At the DFT (r2SCAN) level, InGeSn₄Te₆ (space group C2/m, #12) shows a N(E) within ~0.4 eV of E_F of 0.234 states/eV per atom and a frequency of the highest optical mode at Γ in the computed cell of 136.2 cm-1.
According to TM, PdRh₂Al₃ (space group P3̄m1, #164) has a N(E) within ~0.4 eV of E_F of 0.494 states/eV per atom.
At the r2SCAN+D3(BJ)-ATM+SOC level, Ca4TeSIBr (space group P2/m) shows a N(E) within ~0.4 eV of E_F of 0.448 states/eV per atom and an E_mix (ref. Ca₄TeSI₂ and Ca₄TeSBr₂, both P2/m) of 20.94 meV/atom.
According to hybrid DFT (HSE06), V6CN5 (space group Amm2) has a N(E) within ~0.4 eV of E_F of 0.121 states/eV per atom.
According to DFT (PBEsol), TiOs (space group R3̄m, #166) has a N(E) within ~0.4 eV of E_F of 0.215 states/eV per atom, a Voigt–Reuss–Hill shear modulus of 142.7 GPa, an E_VRH of 364.1 GPa, an elastic constant C11 of 454.3 GPa, an elastic constant C12 of 172.8 GPa and an elastic constant C13 of 184.8 GPa.
At the DFT (PBEsol) level, Ni₄CuAgAl₂ (space group Cmmm, #65) shows a N(E) within ~0.4 eV of E_F of 0.428 states/eV per atom, a Voigt–Reuss–Hill shear modulus of 67.73 GPa, an E_VRH of 180.4 GPa, a frequency of the highest optical mode at Γ in the computed cell of 331.4 cm-1, an E_mix (ref. Ni₂CuAl and Ni₂AgAl, both I4/mmm) of 10.19 meV/atom and a Poisson's ratio (Voigt–Reuss–Hill average) of 0.332.
According to GAM, WTi₅C₄Si₂ (space group P3m1, #156) has a N(E) within ~0.4 eV of E_F of 0.302 states/eV per atom.
According to DFT (r2SCAN), Sr₂N₂Cl (space group C2/c, #15) has a N(E) within ~0.4 eV of E_F of 0.387 states/eV per atom.
According to WC, Mn₃Sn (space group P4mm, #99) has a N(E) within ~0.4 eV of E_F of 0.911 states/eV per atom and a highest spin moment of any atom of 2.646 Bohr magnetons. In experiments on Mn3Sn (hexagonal, AB-stacked breathing kagome, P63/mmc), the ordered moment is 3 μB (for Mn, neutron diffraction).
According to rVV10, Sn₂Se₂S (space group Pm, #6) has a N(E) within ~0.4 eV of E_F of 0.466 states/eV per atom, a frequency of the highest optical mode at Γ in the computed cell of 231.7 cm-1 and an E_mix (ref. Sn₂Se₃ and Sn₂S₃, both R3̄m) of 3.711 meV/atom.
At the WC level, Rh3As2 (space group P-4m2) shows a N(E) within ~0.4 eV of E_F of 0.607 states/eV per atom.
According to DFT-LDA, ordered WGe₀.₅Si₁.₅ (space group P4/mmm, #123) has a N(E) within ~0.4 eV of E_F of 0.167 states/eV per atom.